{"compound": "TaSiC2", "space_group": "P3m1", "method": "DFT-LDA", "average volume per atom [A^3/atom]": 12.0}
{"compound": "CaMg2As2", "space_group": "P-3m1", "system": "at 2 GPa", "method": "DFT (PBEsol)", "average volume per atom [A^3/atom]": 22.2, "experiment": "CaMg2As2 (P-3m1) at ambient pressure: volume 23.26 Å³/atom (diffraction)"}
{"compound": "wurtzite CdS", "space_group": "P63mc", "system": "at 4 GPa", "method": "DFT (PBE)", "average volume per atom [A^3/atom]": 24.9, "experiment": "CdS (P63mc) at ambient pressure: volume 25.12 Å³/atom (diffraction)"}
{"compound": "B2NP", "space_group": "Cm, No. 8", "method": "r2SCAN+D3(BJ)", "average volume per atom [A^3/atom]": 9.6}
{"compound": "CaNi2P2", "space_group": "I4/mmm, No. 139", "method": "PET-OMat-S (machine-learned potential)", "average volume per atom [A^3/atom]": 14.3}
{"compound": "AlB2-type ScB2", "space_group": "P6/mmm, No. 191", "method": "DFT (PBEsol)", "average volume per atom [A^3/atom]": 9.9, "experiment": "volume 10.08 Å³/atom (diffraction)"}
{"compound": "L10 AuCu", "space_group": "P4/mmm, No. 123", "system": "at a pressure of 9 GPa", "method": "EAM (force field)", "remark": "doubtful: it relaxed to a cell whose proportions differ from the given one's by over 8%", "average volume per atom [A^3/atom]": 13.6, "experiment": "AuCu (P4/mmm) at ambient pressure: volume 14.39 Å³/atom (diffraction)"}
{"compound": "berndtite (SnS2)", "space_group": "P-3m1, No. 164", "method": "SevenNet-l3i5+D3(BJ) (machine-learned potential)", "average volume per atom [A^3/atom]": 22.6}
{"compound": "InBr", "space_group": "Cmcm, No. 63", "method": "DFT-LDA", "average volume per atom [A^3/atom]": 29.1, "experiment": "volume 32.67 Å³/atom (diffraction)"}
{"compound": "Zr3TaC4", "space_group": "Pm-3m, No. 221", "method": "PET-OMAD-S (machine-learned potential)", "average volume per atom [A^3/atom]": 12.2}
{"compound": "bcc K", "method": "DFT (r2SCAN)", "average volume per atom [A^3/atom]": 76.5, "experiment": "volume 72.23 Å³/atom (78 K, diffraction)"}
{"compound": "bcc Nb", "system": "ε_biax = -0.75% in the (001) plane", "method": "DFT (PBEsol)", "average volume per atom [A^3/atom]": 17.4, "experiment": "unstrained Nb (Im-3m): volume 18.07 Å³/atom (diffraction)"}
{"compound": "NbRuRhCu", "space_group": "P4mm, No. 99", "method": "DFT (r2SCAN)", "average volume per atom [A^3/atom]": 14.2}
{"compound": "ilmenite-type MgGeO3", "space_group": "R-3, No. 148", "system": "at a pressure of 8 GPa", "method": "rigid-ion Morse (force field)", "average volume per atom [A^3/atom]": 9.5, "experiment": "MgGeO3 (R-3) at ambient pressure: volume 9.67 Å³/atom (diffraction)"}
{"compound": "AgMo", "space_group": "P4/nmm, No. 129", "method": "DFT (PBE)", "average volume per atom [A^3/atom]": 17.2}
{"compound": "ordered Sc0.5Al0.5N", "space_group": "P4/nmm, No. 129", "system": "ε_biax = +2.4% in the (001) plane", "method": "DFT (r2SCAN)", "average volume per atom [A^3/atom]": 10.3}